Ti5Ga2N3 [R-3m, no. 166], at 6 GPa by r2SCAN -> lattice constant a 2.969 Å, lattice constant c 46.68 Å, density 5.882 g/cm³, mean distance to the nearest neighbour 2.200 Å, shortest distance from Ga to its first shell of neighbours 2.724 Å, longest distance from Ga to its first shell of neighbours 2.969 Å
antimony pentachloride [P63/mmc, no. 194], at 1.5 GPa by HSE06+D3 -> lattice constant a 7.198 Å, lattice constant c 7.722 Å, density 2.866 g/cm³, mean distance to the nearest neighbour 2.303 Å, shortest distance from Sb to its first shell of neighbours 2.286 Å, longest distance from Sb to its first shell of neighbours 2.337 Å; vs measured: SbCl5 (hexagonal, P63/mmc) at ambient pressure: a = 7.49, c = 8.01 Å
6R-tantalum diselenide, at 4.5 GPa by r2SCAN+D3(BJ) -> lattice constant a 3.412 Å, lattice constant c 36.05 Å, density 9.291 g/cm³, mean distance to the nearest neighbour 2.568 Å, shortest distance from Se to its first shell of neighbours 2.567 Å, longest distance from Se to its first shell of neighbours 2.574 Å; vs measured: TaSe2 (6R, R3m) at ambient pressure: a = 3.46, c = 37.9 Å (phase reported at Ta excess x 0.03-0.25); TaSe2 (α) at ambient pressure: density = 8.6 g/cm³
C19Cr2Fe3O19Sb2 [P-1, no. 2], -2% uniaxial strain along [010] by r2SCAN+rVV10 -> lattice constant a 8.839 Å, lattice constant b 9.965 Å, lattice constant c 15.80 Å, density 2.567 g/cm³, mean distance to the nearest neighbour 1.278 Å, shortest distance from C to its first shell of neighbours 1.142 Å; vs measured: C19Cr2Fe3O19Sb2 (P-1): a = 9.105, b = 10.458, c = 16.242 Å (single crystal, 293 K, single-crystal X-ray diffraction, on the paper's own axes)
C8H8Br4 [P21/c], at 1.5 GPa by r2SCAN+D3(BJ) -> lattice constant a 6.356 Å, lattice constant b 12.01 Å, lattice constant c 7.859 Å, density 2.941 g/cm³, mean distance to the nearest neighbour 1.299 Å, shortest distance from C to its first shell of neighbours 1.086 Å; vs measured: C8H8Br4 (P21/c): a = 6.603 Å (173 K, X-ray diffraction, on the paper's own axes)
Mg2V3O8 [C2/m], +3% biaxial strain in the (001) plane by HSE06 -> lattice constant a 10.88 Å, lattice constant b 5.877 Å, lattice constant c 4.725 Å, density 3.980 g/cm³, mean distance to the nearest neighbour 1.860 Å, shortest distance from V to its first shell of neighbours 1.798 Å
ZrCoSi [Pnma], +1.2% biaxial strain in the (010) plane by r2SCAN -> lattice constant a 6.531 Å, lattice constant b 3.808 Å, lattice constant c 7.161 Å, density 6.648 g/cm³, mean distance to the nearest neighbour 2.453 Å, shortest distance from Si to its first shell of neighbours 2.320 Å
γ-titanium aluminide [P4/mmm, no. 123] by r2SCAN -> lattice constant a 2.812 Å, lattice constant c 4.062 Å, density 3.870 g/cm³, mean distance to the nearest neighbour 2.812 Å, shortest distance from Ti to its first shell of neighbours 2.812 Å, longest distance from Ti to its first shell of neighbours 2.842 Å; vs measured: TiAl (tetragonal P4/mmm): a = 2.831, c = 4.067 Å (phase in multiphase Ta-doped Ti-Al alloy, XRD Rietveld refinement); TiAl (γ, tetragonal, P4/mmm): density = 3.84 g/cm³
Sr8Te3SeH8 [C2/m, no. 12] by PBEsol -> lattice constant a 11.53 Å, lattice constant b 11.53 Å, lattice constant c 7.008 Å, density 4.577 g/cm³, mean distance to the nearest neighbour 2.629 Å, β of the conventional cell 114.2 °
Sn2Si5C4Ge3 [R3m, no. 160], at 0.5 GPa by r2SCAN+rVV10 -> lattice constant a 3.190 Å, lattice constant c 78.02 Å, density 4.663 g/cm³, mean distance to the nearest neighbour 2.096 Å, shortest distance from Si to its first shell of neighbours 1.798 Å, longest distance from Si to its first shell of neighbours 2.479 Å
Ta3W2Nb3 [Imm2, no. 44] by r2SCAN -> lattice constant a 3.251 Å, lattice constant b 4.650 Å, lattice constant c 18.44 Å, density 14.17 g/cm³, mean distance to the nearest neighbour 2.794 Å, shortest distance from Ta to its first shell of neighbours 2.819 Å
In2GaAlSb2As2 [Cm, no. 8], +1.6% uniaxial strain along [001] by r2SCAN -> lattice constant a 14.32 Å, lattice constant b 4.308 Å, lattice constant c 7.612 Å, density 5.170 g/cm³, mean distance to the nearest neighbour 2.572 Å, shortest distance from Al to its first shell of neighbours 2.456 Å
BaCeCo2O6 [P4/mmm], at 2 GPa by PBEsol -> lattice constant a 3.768 Å, lattice constant c 7.572 Å, density 7.588 g/cm³, mean distance to the nearest neighbour 2.033 Å, shortest distance from O to its first shell of neighbours 1.890 Å, longest distance from O to its first shell of neighbours 1.900 Å
SrMg2Hg6 [Immm], +2.4% biaxial strain in the (001) plane by r2SCAN -> lattice constant a 3.966 Å, lattice constant b 8.516 Å, lattice constant c 13.67 Å, density 9.640 g/cm³, mean distance to the nearest neighbour 2.936 Å, shortest distance from Hg to its first shell of neighbours 2.851 Å
H-type La2Si2O7 [P-1], +0.75% uniaxial strain along [010] by r2SCAN -> lattice constant a 6.814 Å, lattice constant b 6.927 Å, lattice constant c 12.50 Å, density 5.063 g/cm³, mean distance to the nearest neighbour 1.765 Å, shortest distance from Si to its first shell of neighbours 1.600 Å; vs measured: La2Si2O7 (P-1): a = 6.811, b = 6.866, c = 12.502 Å (single crystal, single-crystal diffraction, on the paper's own axes); unstrained La2Si2O7 (monoclinic, P21/c): density = 4.85 g/cm³
LaAlS3 [R-3c, no. 167], -1.5% uniaxial strain along [1-100] by HSE06 -> lattice constant a 6.685 Å, lattice constant c 15.54 Å, density 4.289 g/cm³, mean distance to the nearest neighbour 2.468 Å, shortest distance from S to its first shell of neighbours 2.377 Å, longest distance from S to its first shell of neighbours 2.434 Å
Mo2TaNbAs6 [Cm, no. 8], at 3 GPa by r2SCAN -> lattice constant a 13.70 Å, lattice constant b 3.278 Å, lattice constant c 9.911 Å, density 8.467 g/cm³, mean distance to the nearest neighbour 2.514 Å, shortest distance from Nb to its first shell of neighbours 2.562 Å
NbSn [I4/mmm], +1.6% uniaxial strain along [001] by r2SCAN -> lattice constant a 3.449 Å, lattice constant c 15.31 Å, density 7.717 g/cm³, mean distance to the nearest neighbour 2.883 Å, shortest distance from Sn to its first shell of neighbours 2.927 Å, longest distance from Sn to its first shell of neighbours 3.071 Å
C2H4N4 [P21/c, no. 14], at 0.5 GPa by r2SCAN+D3(BJ) -> lattice constant a 3.590 Å, lattice constant b 12.02 Å, lattice constant c 9.151 Å, density 1.415 g/cm³, mean distance to the nearest neighbour 1.112 Å, shortest distance from H to its first shell of neighbours 1.026 Å; vs measured: C2H4N4 (P21/c): a = 3.787, b = 12.409, c = 9.118 Å (single crystal, 200 K, single-crystal X-ray diffraction, on the paper's own axes)
Mn2PtPdNi2 [P4/mmm, no. 123], at 4 GPa by r2SCAN -> lattice constant a 2.771 Å, lattice constant c 10.27 Å, density 11.14 g/cm³, mean distance to the nearest neighbour 2.553 Å
SrSn3Ti4O12 [Amm2, no. 38], at 8 GPa by r2SCAN -> lattice constant a 7.692 Å, lattice constant b 7.654 Å, lattice constant c 8.078 Å, density 5.776 g/cm³, mean distance to the nearest neighbour 1.963 Å, shortest distance from Sn to its first shell of neighbours 2.271 Å
Zr5S4 [I4/m], +1.5% biaxial strain in the (001) plane by r2SCAN -> lattice constant a 10.36 Å, lattice constant c 3.512 Å, density 5.154 g/cm³, mean distance to the nearest neighbour 2.653 Å, shortest distance from Zr to its first shell of neighbours 2.643 Å, longest distance from Zr to its first shell of neighbours 3.039 Å
HfW2O8 [P-3m1], -2% biaxial strain in the (0001) plane by rev-vdW-DF2 -> lattice constant a 5.791 Å, lattice constant c 6.198 Å, density 6.219 g/cm³, mean distance to the nearest neighbour 1.807 Å, shortest distance from O to its first shell of neighbours 1.748 Å, longest distance from O to its first shell of neighbours 1.806 Å
tin monosulfide [P21/m, no. 11], -1% biaxial strain in the (001) plane by r2SCAN+rVV10 -> lattice constant a 4.211 Å, lattice constant b 3.976 Å, lattice constant c 6.015 Å, density 5.234 g/cm³, mean distance to the nearest neighbour 2.621 Å, shortest distance from Sn to its first shell of neighbours 2.621 Å; vs measured: unstrained SnS (herzenbergite, Pnma): density = 5.22 g/cm³
Co5CuAl4 [P4/mmm, no. 123], at 10 GPa by r2SCAN -> lattice constant a 2.790 Å, lattice constant c 13.80 Å, density 7.208 g/cm³, mean distance to the nearest neighbour 2.400 Å, shortest distance from Al to its first shell of neighbours 2.391 Å, longest distance from Al to its first shell of neighbours 2.794 Å
delafossite ScCuO2 [R-3m], +1.5% biaxial strain in the (0001) plane by HSE06 -> lattice constant a 3.278 Å, lattice constant c 16.98 Å, density 4.432 g/cm³, mean distance to the nearest neighbour 1.911 Å, shortest distance from Sc to its first shell of neighbours 2.138 Å, longest distance from Sc to its first shell of neighbours 2.138 Å; vs measured: unstrained ScCuO2 (3-layer polytype, R-3m): a = 3.22, c = 17.1 Å (powder)
YRuIr [Imma], -1.2% biaxial strain in the (001) plane by r2SCAN -> lattice constant a 5.100 Å, lattice constant b 5.345 Å, lattice constant c 7.768 Å, density 11.99 g/cm³, mean distance to the nearest neighbour 2.752 Å, shortest distance from Ru to its first shell of neighbours 2.550 Å
RuNi4Al5 [P4/mmm, no. 123], +0.75% uniaxial strain along [001] by r2SCAN -> lattice constant a 2.919 Å, lattice constant c 14.21 Å, density 6.457 g/cm³, mean distance to the nearest neighbour 2.500 Å, shortest distance from Ni to its first shell of neighbours 2.488 Å, longest distance from Ni to its first shell of neighbours 2.919 Å
HgZn3S4 [P-43m], P-43m order by HSE06 -> lattice constant a 5.548 Å, density 5.104 g/cm³, mean distance to the nearest neighbour 2.384 Å
Pt2CoPdNi4Si4 [Amm2], +1% biaxial strain in the (001) plane by r2SCAN -> lattice constant a 3.522 Å, lattice constant b 7.060 Å, lattice constant c 11.92 Å, density 10.12 g/cm³, mean distance to the nearest neighbour 2.288 Å, shortest distance from Pt to its first shell of neighbours 2.330 Å
tritin tetroxide [P21/c, no. 14], -0.75% uniaxial strain along [001] by r2SCAN+rVV10 -> lattice constant a 8.141 Å, lattice constant b 4.871 Å, lattice constant c 5.719 Å, density 6.177 g/cm³, mean distance to the nearest neighbour 2.068 Å, shortest distance from O to its first shell of neighbours 2.063 Å
C4H9NO4Se [Pc, no. 7] by r2SCAN+D3(BJ) -> lattice constant a 7.121 Å, lattice constant b 4.848 Å, lattice constant c 12.03 Å, density 1.935 g/cm³, mean distance to the nearest neighbour 1.153 Å, β of the conventional cell 117.7 °